Calculated properties

Task: estimate the r2SCAN result for the B16BiCa7O48Zr8 (01-1) surface (space group P-1) (remark: may be polar).
Answer: surface energy 0.71 J/m²

Task: estimate the r2SCAN result for interstitial Fe in GeSiS4 (space group I-4).
Answer: binding energy of one added Fe atom -1.58 eV, volume that one added Fe atom takes up 6.0 Å³ and change of the cell's net moment with one Fe atom added 2 μB

Q: What does r2SCAN give for the Bi2OSr3 (110) surface (space group Pbam)?
A: The surface energy is 0.54 J/m².

Q: What does r2SCAN give for L10 MnPd?
A: The volume is 14.7 Å³ per atom.
As measured, MnPd (P4/mmm) has a volume of 14.84 Å³/atom (diffraction).

Task: estimate the r2SCAN result for the N6Nb5 (11-22) surface (space group P6_3/mcm).
Answer: surface energy 2.15 J/m²

Task: estimate the r2SCAN+U result for Ba7SrLa16Cu4Pt4O40 (space group C2/m).
Answer: energy of formation -2.97 eV per atom

Task: estimate the r2SCAN+D4 result for BiTe3Y (space group R3m).
Answer: energy of a vacancy of Te in a face 0.85 eV

Task: estimate the HSE06 result for AgNSc3 (space group Imma).
Answer: calculated band gap 0.00 eV

Q: What does r2SCAN give for CaN4Ti3 (space group I4/mmm)?
A: The volume is 10.4 Å³ per atom.

Task: estimate the r2SCAN+rVV10 result for chalcopyrite As2GeZn.
Answer: volume 22.3 Å³ per atom
Measurements on it find a volume of 22.40 Å³/atom (diffraction).

Task: estimate the r2SCAN result for B4Se7Sr (space group Pmn2_1).
Answer: shear modulus 41 GPa and Young's modulus 98 GPa

Q: What does r2SCAN+rVV10 give for AsLaNi (space group P6_3/mmc)?
A: The density is 7.43 g/cm³, the energy above competing phases is 36 meV/atom, the cohesive energy is 5.25 eV/atom and the states at Fermi level is 0.30 per eV per atom.